Calculations on CoRhTa in P63/mmc with DFT-LDA yield a density of states within about 0.2 eV of the Fermi level of 0.926 states/eV per atom.

Calculations on PtPd3 in Pm-3m (on the lattice of PtNi3) with DFT (r2SCAN) yield a density of states within about 0.2 eV of the Fermi level of 1.335 states/eV per atom and a mean Fermi velocity of 3.808 10⁵ m/s.

Experiment gives AlAgSe2 (I-42d) a band gap of 2.7 eV (powder, diffuse reflectance). With DFT (r2SCAN), we obtain for AlAgSe2 in P-4m2 a computed band gap of 1.31 eV.

Calculations on ZnSr4 in Pm-3m with hybrid DFT (HSE06) (remark: without LO-TO splitting) yield a highest zone-center phonon frequency of 146 cm⁻¹.

Calculations on Al2Ti in Cmmm (+6.75% shear strain between [100] and [001]) with DFT (PBEsol) yield a density of states within about 0.2 eV of the Fermi level of 0.443 states/eV per atom, an energy relative to the unstrained cell of 22.69 meV/atom and a shear stress of 6.981 GPa.

Calculations on GaAlMgO4 in Imma with hybrid DFT (HSE06) yield a highest zone-centre vibration of the computed cell of 738.6 cm⁻¹ and an energy of mixing from MgAl2O4 and MgGa2O4 in the Fd-3m structure of 7.348 meV/atom.

As measured, Ta2Sr2O7 (Cmc21) at ambient pressure has a volume of 13.84 Å³/atom (diffraction). With SevenNet-0+D3(BJ) (machine-learned potential), we obtain for Ta2Sr2O7 in Cmcm (at 20 GPa) a volume of 12.2 Å³ per atom.

With DFT (r2SCAN), we obtain for GaIn2Y2N5 in R-3m (-0.75% biaxial strain in the (10-10) plane) a volume of 12.7 Å³ per atom.

With r2SCAN+D4, we obtain for BTe in R-3m a volume of 20.9 Å³ per atom.

With DFT (PBEsol), we obtain for Al2AgNi in R3m a lowest optical phonon at the zone centre (negative if imaginary) of 79.17 cm⁻¹.

Calculations on MgZn3Se3Te in Amm2 (+3% biaxial strain in the (001) plane, other dimensions held) with DFT-LDA yield an energy relative to the unstrained cell of 16.68 meV/atom and a mean in-plane stress, positive in tension of 3.447 GPa.

Calculations on Zn2SnGeN4 in I-4 with PET-MAD-S 1.6 (machine-learned potential) yield a shear modulus (Hill average) of 83.80 GPa, a Young's modulus (Hill average) of 214.3 GPa, an elastic constant C11 of 221.1 GPa, an elastic constant C12 of 126.6 GPa, an elastic constant C13 of 131.6 GPa and an elastic constant C33 of 229.1 GPa.